First-principles data

AgPS3 [C2/m] by HSE06+D3 -> cell volume per atom 20 A^3/atom [observed: volume = 21.13 Å³/atom (diffraction)]
K3BC2N2 [I4/mmm] by r2SCAN+rVV10 -> cell volume per atom 18 A^3/atom
AlB2-type AgB2 by GGA-PBEsol -> cell volume per atom 10 A^3/atom
Rb2TlInF6 [I4/m] by r2SCAN+rVV10 -> cell volume per atom 19 A^3/atom
orthorhombic Nb5B6 [Cmmm] by r²SCAN -> cell volume per atom 11 A^3/atom
tetragonal Al2BiS4 [P4/nnc] by r²SCAN -> cell volume per atom 25 A^3/atom
orthorhombic CsBe4B3O9 [Pnma] by r²SCAN -> cell volume per atom 11 A^3/atom
tetragonal GaCuPt2 [P4/mmm] by r²SCAN -> cell volume per atom 14 A^3/atom